## MgO3Zr (R3c, No. 161), ion: H, by: interstitial, directions: 1
a learned potential (on structures that it relaxed and DFT didn't) results
Em (H_i, lowest-barrier path, MLIP): 0.718 eV

## Cd2Mn3O8 (C2/m, No. 12)
r2SCAN+U results
cell volume per atom: 11.3 A^3/atom
experiment: volume 11.22 Å³/atom (diffraction)

## Hf3Se4 (I4132, No. 214)
r2SCAN+rVV10 results
calculated density: 9.43 g cm⁻³
energy relative to competing phases: 181 meV atom⁻¹
cohesive energy of the solid: 5.68 eV atom⁻¹
density of states at the Fermi level: 0.36 per eV per atom

## thortveitite-type Mn2P2O7 (C2/m)
r2SCAN+U results
bulk modulus B0: 126 GPa

## DyMnO3 (P63cm, No. 185), V_O^{×} defect
r2SCAN results
remark: 4f moments left out
change in total supercell magnetisation on introducing a vacancy: 0.00 μ_B

## As2O7Ti (C2/c, No. 15)
DD-r2SCANH with spin-orbit coupling results
difference between the lowest direct and fundamental band gaps (E_dir − Eg) in DD-r2SCANH: 0.22 eV

## perovskite GdO3Sc
an estimate of Ce³⁺'s light (r2SCAN+U ΔSCF and a learned potential's force constants) results
estimated ΔE_Stokes(Ce³⁺): 0.47 eV
estimated FWHM of each of the two Ce³⁺ emission bands at 300 K: 279 meV

## CoCrPt2 (P4/mmm, No. 123)
r2SCAN results
largest site-resolved magnetic moment: 3.18 μ_B
μ_0M_s: 0.25 T
unsigned degree of spin polarisation at EF: 77 %